Simulation summary

| formula | symmetry | system | lab value | functional | remark | result |
|---|---|---|---|---|---|---|
| Ag$_2$SI$_4$ | No. 87 | - | - | optB88-vdW | - | calculated E$_g$^dir 1.241 eV |
| zirconium trisulfide | No. 11 | ε_[100] = +2%, uniaxial | - | GFN1-xTB (tight binding) | doubtful: it relaxed to a cell whose proportions differ from the given one's by over 8% | lowest optical-branch frequency at the BZ center (negative for an imaginary mode) 77.66 cm⁻¹ |
| Y$_2$PdGe | No. 38 | - | - | HSE06 | - | calculated band-gap energy 0.00 eV |
| Sc$_2$InN$_3$ | No. 71 | ε_[100] = +2%, uniaxial | - | MS0 | - | volume per atom 12.1 Å³/atom |
| BaSr2CaTa2O9 | P-3m1 | - | - | r2SCAN+D3(BJ) | - | electron effective mass m* 0.64 m_e |
| La$_2$ZnO$_2$ | No. 139 | - | - | r²SCAN | - | incompressibility 56 GPa |
| CLYC (CLYC) | - | - | band gap 7.5 eV (estimate from optical spectroscopy) | HSE06 | - | calculated band-gap energy 6.42 eV |
| ZrPtZn2 | F-43m | - | - | r²SCAN | - | enthalpy of formation -0.66 eV/atom |